Calculated properties

DFT-LDA predicts that ordered CdS0.5Se0.5 (space group P-4m2) (biaxially strained by +3% in the (110) plane) has an atomic volume of 26 A^3/atom.
r²SCAN gives InScRb2Br6 (space group R-3) a mean electronic dielectric constant ε∞ of 3.547 and a direction-averaged n(0) of 1.883.
PET-OMat-S (machine-learned potential) predicts that YSc5Al4 (space group P4/mmm) has an elastic stiffness coefficient c44 of 69.15 GPa, a Poisson's ratio (Hill) of 0.273, a longitudinal sound velocity vl (polycrystalline) of 5.781 km/s, a S-wave velocity of the polycrystalline material of 3.228 km/s and a Debye temperature from elastic constants of 386.5 K.
SevenNet-l3i5+D3(BJ) (machine-learned potential) predicts that 2H-tungsten diselenide (applied [1-100]–[11-20] shear of +2.25%) has an energy difference ΔE with respect to the unstrained lattice of 1.322 meV per atom and a shearing stress (τ) of 0.953 GPa.
r²SCAN predicts that Cd6S3SeTe2 (space group P3m1) has a lowest q = 0 optical phonon frequency ν_opt (minus sign if imaginary) of 20.36 cm⁻¹, a κl,avg (300 K) of 3.241 W/m·K, a κ_lat ⊥ c at 300 K of 3.600 W/m·K and an isotropic average of the lattice thermal conductivity tensor at 300 K in the absence of isotopic disorder of 3.291 W/m·K.
GGA-PBEsol gives Al2Be2Si2P3N3 (space group P1) a heat of formation of -0.6 eV/atom.
r²SCAN+rVV10 predicts that ordered CdSe0.375Te0.625 (space group P3m1) has a calculated minimum vertical band gap of 0.660 eV.
HISS+SOC gives Li2GeSe2Te (space group Imm2) (+3% biaxial strain in the (001) plane, other dimensions held) a calculated minimum vertical band gap of 1.990 eV.
r²SCAN predicts that zincite (zinc(II) oxide) (biaxially strained by +1.6% in the (11-20) plane) has a calculated VBM–CBM gap of 1.1 eV. Experimentally, unstrained ZnO (P63mc) has a band gap of 3.4 eV.
DFT-LDA predicts that ordered Cd0.5Hg0.5TlCl (space group P-4m2) has an atomic volume of 27 A^3/atom.
GGA-PBEsol predicts that pyrochlore Lu2Hf2O7 (space group Fd-3m) (remark: without LO-TO splitting) has an ω_max(Γ) of 795 cm⁻¹.
r²SCAN+SOC predicts that VMo5Ge2 (space group P-4m2) has an atomic volume of 15 A^3/atom.
r²SCAN+D3(BJ) gives Cs2MoO2S2 (space group C2/c) (-3.6% biaxial strain in the (001) plane, other dimensions held) a calculated VBM–CBM gap of 2.4 eV.
GGA-PBEsol gives BiIn2Al2AsSb2 (space group Fmm2) a G_VRH of 24.21 GPa, a Young's modulus (Voigt–Reuss–Hill average) of 62.27 GPa, a Poisson's ratio (Hill) of 0.286, a longitudinal sound velocity vl (polycrystalline) of 3.838 km/s, a S-wave velocity of the polycrystalline material of 2.100 km/s and a Debye temperature from elastic constants of 222.7 K.
GGA-PBEsol gives sphalerite zinc telluride (+0.5% uniaxial strain parallel to [111]) an atomic volume of 28 A^3/atom. Experimentally, unstrained ZnTe (F-43m) has a volume of 28.22 Å³/atom (diffraction).
GGA-PBEsol gives GaZnNiRu (space group F-43m) an atomic volume of 12 A^3/atom.
TM gives WPt2Cu (space group P4/mmm) (+1.5% biaxial strain in the (100) plane, other dimensions held) a density of states N(E) averaged over approximately EF ± 0.2 eV of 0.475 states/eV per atom, a mean Fermi speed of 5.421 10⁵ m/s, an energy difference ΔE with respect to the unstrained lattice of 10.28 meV per atom and a ⟨σ∥⟩ (tension positive) of 8.241 GPa.
HISS+SOC predicts that Zr2AuZn (space group Pmmm) has an atomic volume of 19 A^3/atom.
PET-OMat-S (machine-learned potential) predicts that GaAgHf (space group P-6m2) has an atomic volume of 18 A^3/atom.
r²SCAN predicts that tetragonal strontium hafnate (space group I4/mcm) (biaxially strained by +1.5% in the (110) plane) has a lowest q = 0 optical phonon frequency ν_opt (minus sign if imaginary) of -66.24 cm⁻¹, a mean electronic dielectric constant ε∞ of 4.082 and a direction-averaged n(0) of 2.020.
DFT-LDA gives HgIn2Te2 (space group P2_1/m) an atomic volume of 29 A^3/atom.
HSE06+D3 predicts that Mg2Al2S3Te2 (space group P-3m1) has a lattice parameter along the a axis of 3.928 Å, a lattice parameter c of 16.12 Å, a density of 3.499 g/cm³ and an average nearest-neighbor distance of 2.418 Å.
HSE12s gives AgCd2Fe (space group P4/mmm) (remark: doubtful) a lowest q = 0 optical phonon frequency ν_opt (minus sign if imaginary) of 70.88 cm⁻¹.
PET-OMat-S (machine-learned potential) predicts that Al2In2Sc3N7 (space group R-3m) has a G_VRH of 125.6 GPa, a Young's modulus (Voigt–Reuss–Hill average) of 309.3 GPa, an elastic stiffness coefficient c11 of 375.3 GPa, an elastic stiffness coefficient c12 of 121.0 GPa, an elastic stiffness coefficient c13 of 77.47 GPa and an elastic stiffness coefficient c33 of 423.3 GPa.